Calculated properties

[PBEsol] dhcp silver: atomic volume = 16.7 Å3/atom; vs experiment: volume = 18.04 Å³/atom (diffraction)
[LDA] tetragonal AgCuBr2 [P-4m2]: atomic volume = 23.9 Å3/atom
[PBE+D3(BJ)] rhombohedral ordered In0.5Ga0.5O [R3m]: atomic volume = 15.2 Å3/atom
[MACE-MPA-0 (machine-learned potential)] orthorhombic MoCrW2O12 [Pmm2]: atomic volume = 14.2 Å3/atom